DFT results

Formula & Space group & Case & experiment & Method & Remark & Result \\
\hline
orthorhombic GeN2Zn & - & - & band gap 3.2 eV & HSE06@PBE & - & theoretical minimum direct band gap 2.995 eV \\
GeLi2SSe2 & Cc & - & - & DFT-PBE & - & formation energy from the elements -0.8 eV atom⁻¹ \\
HgSe2Te4Zn5 & P3m1 & P replacing Se (P(Se)) (next to 3 Hg and 1 Zn), 1 out of 6 & - & DFT-PBEsol & - & lattice parameter a 4.220 angstrom; unit-cell parameter c 20.92 angstrom; avg. dopant–NN distance (4 neighbors) 2.408 angstrom; relative change in volume per atom -1.009 % \\
MoSe4Ta & P-6m2 & neutral Ta self-interstitial (Ta(i)), supercell size: 24 atoms, reference: pure elements & - & r2SCAN+D3(BJ) & - & E_form 1.5 eV \\
NbSnS3Se & Cm & sheet, 1 layer & - & PET-OMat-S (machine-learned potential) & doubtful: it includes the strain energy of another functional's geometry & formation energy from the elements -0.6 eV atom⁻¹ \\
InN5Sc4 & Immm & - & - & DFT-PBEsol & - & volume 11 Å^3/atom \\
PtS2SnTe2 & Cm & Br replacing Te (Br(Te)) (site 3 of 3), 1 out of 8 & - & DFT-PBE & - & theoretical E_LUMO − E_HOMO 0.000 eV \\
Co3Si(0001) & P6_3/mmc & thickness t = 7.9 Å & - & DFT-PBEsol & - & γ_surf 2.2 J m-2 \\
HfSSe & P2/m & 2D form, thickness 1 layer & - & PBE+D3(BJ) & - & IP 5.7 eV \\
AgIn3 & P6_3/mmc & Mn replacing Ag (Mn(Ag)), 1 out of 6 & - & PET-OMat-S (machine-learned potential) & - & ΔE_sub 0.9 eV \\
ZnCd3Se4O12 & P-1 & - & - & PBE+D3 & doubtful: it includes the strain energy of another functional's geometry & formation energy from the elements -1.1 eV atom⁻¹ \\
MgSc2S4 & I41/amd & Ti substituting for Sc, 1 in 8 & - & DFT-PBEsol & - & ΔE_sub 1.7 eV \\
N2TiZr & R-3m & vanadium replacing Ti, 25% V substitution & - & DFT-PBEsol & - & lattice parameter a 3.101 angstrom; unit-cell parameter c 15.07 angstrom; avg. dopant–NN distance (6 neighbors) 2.139 angstrom; relative change in volume per atom -0.880 % \\
Mg4SSe3 & Pm & As replacing S (As(S)), 1 out of 4 & - & DFT-PBEsol & - & total spin magnetic moment of the cell 1 Bohr magnetons; maximum spin magnetic moment on a single atom 0.298 Bohr magnetons \\
Ga4Al3Sb7 & R3m & neutral Sb-on-Ga antisite (site 4 of 4), 42-atom cell & - & HSEsol & - & total spin magnetic moment of the cell 0.006 Bohr magnetons; maximum spin magnetic moment on a single atom 0.001 Bohr magnetons \\
GeSi9 & Cm & neutral Si interstitial, 30-atom cell, Si-rich & - & DFT-PBEsol & - & E_form 3.3 eV \\
Al3Ga5As8 & Cm & - & - & GFN1-xTB (tight binding) & - & volume 23 Å^3/atom \\
Ag4AlGa3Se4Te4 & C2 & - & - & DFT-PBEsol & - & electron effective mass 0.05 mₑ \\
Sb2SeTe2 & R3m & 2D form, 3-layer slab & - & DFT (LDA) & doubtful & IP 4.5 eV \\
C7Nb4PTa4 & Imm2 & - & - & PET-OMat-S (machine-learned potential) & - & volume 12 Å^3/atom \\
diamond-cubic Ge & Fd-3m & - & - & DFT (LDA) & - & electronic density of states near the Fermi level (within about 0.4 eV) 0.031 states/eV per atom; Γ-point frequency of the computational cell's topmost phonon branch 292.8 cm⁻¹ \\
GeMgN2 & R-3m & - & GeMgN2 (Pna21): band gap 4.28 eV (film, optical transmittance) & HSE06@PBE & - & theoretical band gap 3.6 eV \\
W2MoReS8 & Pm & - & - & DFT-PBEsol & doubtful: it includes the strain energy of another functional's geometry & formation energy from the elements -0.8 eV atom⁻¹ \\
alpha-quartz GeO2 & P3121 & (0001) surface, 5.8 Å film & - & MACE-MPA-0 (machine-learned potential) & - & γ_surf 1.5 J m-2 \\